formula & space group & functional & remark & result & observed \\
\hline
orthorhombic BaCaAg & Pnma & r2SCAN & - & mass per unit volume 4.25 g cm⁻³; ΔE vs. competing phases 31 meV per atom; cohesive energy per atom 2.51 eV atom⁻¹; DOS at E$_F$ 0.75 per eV per atom & - \\
rhombohedral Li$_4$BeAs$_2$ & R3m & r2SCAN & - & mass per unit volume 3.08 g cm⁻³; ΔE vs. competing phases 84 meV per atom; cohesive energy per atom 2.90 eV atom⁻¹ & - \\
TlVF3 & Pm-3m & r²SCAN+U & - & ΔH$_f$ -2.6 eV atom⁻¹ & - \\
VMoN2 & P-6m2 & PBE & - & net magnetic moment μ 0.0 Bohr magnetons per atom & - \\
UNa2F6 & C2/m & r²SCAN+U & the magnetic order is undecided & net magnetic moment μ 0.2 Bohr magnetons per atom & - \\
rhombohedral titanium(III) sulfide & R$\bar{3}$ & r2SCAN & - & average volume per atom 18 Å³ per atom & - \\
tetragonal K$_3$Mn$_2$P$_2$F & I4/mmm & r2SCAN & - & net magnetic moment μ 0.0 Bohr magnetons per atom & - \\
orthorhombic LiB$_2$H$_7$ & Fdd2 & PBE & - & calculated minimum direct band gap 6.63 eV & - \\
cubic K$_3$TaSe$_4$ & I$\bar{4}$3m & HSE06 & - & ΔH$_f$ -1.2 eV atom⁻¹ & - \\
2H-barium cobaltite & P6$_3$/mmc & r2SCAN & - & minimum plasma energy ħω_p over all directions 0.77 eV; ω$_p$ (maximum over directions) 2.57 eV; square root of the Fermi-surface average of v_F² 1.56 10⁵ m/s; ρ$_{0λ}$ 33.3 10⁻¹⁶ Ω m²; (ρλ)_min (best transport axis) 14.7 10⁻¹⁶ Ω m²; ρ × λ (worst-case axis) 90.3 10⁻¹⁶ Ω m² & - \\
tetragonal MgInAlTe$_4$ & I$\bar{4}$ & r²SCAN+rVV10 & - & average volume per atom 34 Å³ per atom & - \\
tetragonal WReAlSi$_3$ & P4mm & r2SCAN & - & average volume per atom 13 Å³ per atom & - \\
monoclinic RbAlTe$_2$O$_8$ & C2/m & r2SCAN & - & average volume per atom 16 Å³ per atom & - \\
tetragonal Eu$_2$Lu$_4$Zn$_3$Al$_3$ & I4/mmm & r2SCAN & - & average volume per atom 23 Å³ per atom & - \\
orthorhombic KAcF$_4$ & Pmn2$_1$ & r2SCAN & - & ΔH$_f$ -4.0 eV atom⁻¹ & - \\
tetragonal Rb$_2$PaWO$_6$ & I4/mmm & r²SCAN+U & - & calculated energy gap 1.5 eV & - \\
trigonal Sc$_4$Ir$_2$Ga$_3$ & P$\bar{3}$m1 & PBE & - & net magnetic moment μ 0.0 Bohr magnetons per atom & - \\
Zn3MnO4 & P3m1 & r²SCAN+U+rVV10 & - & mass per unit volume 5.43 g cm⁻³; ΔE vs. competing phases 16 meV per atom & - \\
trigonal Ge$_5$Sb$_2$Te$_5$ & P3m1 & optB86b-vdW & - & mass per unit volume 6.13 g cm⁻³ & - \\
tetragonal Li$_2$BeGeO$_4$ & I$\bar{4}$ & r²SCAN+rVV10 & - & mass per unit volume 3.59 g cm⁻³; ΔE vs. competing phases 17 meV per atom; cohesive energy per atom 5.21 eV atom⁻¹ & - \\
rhombohedral Cs$_3$Cr$_2$I$_9$ & R3m & PBE & - & average volume per atom 45 Å³ per atom & Cs3Cr2I9 (P63/mmc): volume 40.33 Å³/atom (diffraction) \\
Mn2CoGa & Ama2 & r2SCAN & - & average volume per atom 13 Å³ per atom & - \\
orthorhombic PtS$_2$O$_7$ & Pnc2 & r²SCAN+rVV10 & - & ΔH$_f$ -1.0 eV atom⁻¹ & - \\
tetragonal Li$_2$BaSnS$_4$ & I$\bar{4}$2m & vdW-DF-cx & - & mass per unit volume 3.55 g cm⁻³; ΔE vs. competing phases -27 meV per atom & density 3.52 g/cm³ (tetragonal, calculated from X-ray cell) \\